DFT results

thiospinel Sc2MnS4, uniaxial [001] strain of -0.8%; SevenNet-0 (machine-learned potential); mean atomic volume: 21.3 Å^3/atom; vs experiment: unstrained Sc2MnS4 (Fd-3m): volume = 21.30 Å³/atom (diffraction)